Simulation summary

With MN15, we obtain for Mg2Se4Sn (space group Fd-3m) (under biaxial strain of +1.6% in the (001) plane) a calculated minimum vertical band gap of 1.984 eV.

Calculations on Mg2S2Te3Zn3 (space group R3m) with r²SCAN yield a formation energy of -0.88 eV atom⁻¹.

Calculations on CaCu3SiGe3O12 (space group R-3) with HSE yield a calculated energy band gap of 4.19 eV.

Calculations on Al5Au4 (space group P-1) with BEEF-vdW yield a density of electronic states g(E) within roughly 0.2 eV on either side of the Fermi level of 0.276 states/eV per atom.

Calculations on Al4As3Bi3In2 (space group P3m1) with r²SCAN yield a calculated energy band gap of 0.00 eV.

Calculations on Sc2CoCrO6 (space group R-3) with GGA-PBEsol yield a formation energy of -2.49 eV atom⁻¹.

With TPSS, we obtain for AlMoNiTa (space group F-43m) (+1.5% strain along [001], no Poisson relaxation) a density of electronic states g(E) within roughly 0.2 eV on either side of the Fermi level of 0.479 states/eV per atom, an average band velocity magnitude at EF of 2.203 10⁵ m/s, an E(ε) − E(0) of 2.705 meV/atom and a σ_uniaxial (tensile > 0) of 4.145 GPa.

With SevenNet-l3i5 (machine-learned potential), we obtain for AuCuGa2La (space group P4/nmm) (remark: without LO-TO splitting) a maximum zone-center phonon frequency (no LO-TO splitting) of 206 cm^-1.

Calculations on GaO3Y (space group P4mm) with LDA yield a calculated energy band gap of 3.12 eV.

With HSE, we obtain for B2GaNSb2 (space group P3m1) a density of electronic states g(E) within roughly 0.2 eV on either side of the Fermi level of 0.061 states/eV per atom, a polycrystalline shear modulus in the Voigt-Reuss-Hill approximation of 78.95 GPa, a VRH Young's modulus of 191.2 GPa, a C11 of 227.4 GPa, a C12 of 57.45 GPa and a C13 of 38.43 GPa.

Calculations on C6H5ClN2 (space group P-1) (at 6 GPa) with PET-OMat-S+D3(BJ) (machine-learned potential) yield a cell volume per atom of 8.9 Å^3/atom. Experimentally, C6H5ClN2 (P-1) at ambient pressure has a volume of 12.61 Å³/atom (123 K, diffraction).

With PET-OMAD-S (machine-learned potential), we obtain for SbGa3P2As2 (space group R3m) a cell volume per atom of 23.4 Å^3/atom.

Calculations on YNiAu4 (space group F-43m) with GGA-PBEsol yield a formation energy of -0.23 eV atom⁻¹.

Calculations on C3Nb2Ta4 (space group P3m1) with GGA-PBEsol yield a bulk elastic modulus of 260 GPa.

With r²SCAN-L, we obtain for NNiScSe (space group P4/mmm) (remark: doubtful: a missing or small moment may come from starting with too little spin, or none) a density of electronic states g(E) within roughly 0.4 eV on either side of the Fermi level of 0.480 states/eV per atom.

With GGA-PBEsol, we obtain for Nb4C3P (space group R-3m) (remark: without LO-TO splitting) a maximum zone-center phonon frequency (no LO-TO splitting) of 647 cm^-1.

With r²SCAN, we obtain for LiRhSiZr (space group F-43m) a cell volume per atom of 14.7 Å^3/atom.

Calculations on CrGa (space group Pm-3m) (+0.8% uniaxial strain along [111]) with AM05 yield a magnetic moment per atom of 0.00 μB/atom.

Calculations on Cd3Hg2Se4Te (space group Imm2) (under biaxial strain of +2% in the (100) plane, other dimensions fixed) with r²SCAN (remark: doubtful: the gap is so narrow that the bands may be crossed or inverted) yield a calculated energy band gap of 0.07 eV.

With BLYP, we obtain for Hf2NbO8Sc (space group I-4m2) (lattice parameters set to AlHf2NbO8 values) a calculated minimum vertical band gap of 2.940 eV.

Calculations on S2Sn (space group R-3m) (at 3 GPa) with rev-vdW-DF2 yield a directionally averaged hole effective mass (harmonic mean) of 0.638 m0.

Calculations on CdGeInTe4Tl (space group I222) with GGA-PBEsol (remark: without LO-TO splitting) yield a maximum zone-center phonon frequency (no LO-TO splitting) of 205 cm^-1.

With r²SCAN, we obtain for BaIrK2O5 (space group Immm) (under biaxial strain of +1% in the (001) plane) (remark: doubtful) a maximum first-shell Ir–neighbour separation r_max of 1.948 Å.

Calculations on Ba2LaO6Ru (space group R-3) (+1.6% strain applied along the [1-100] axis) with r²SCAN0 yield a largest on-site spin moment of 2.271 Bohr magnetons. When unstrained Ba2LaO6Ru (P-1) is measured, the ordered moment is 1.96 μB (powder, for Ru, neutron diffraction).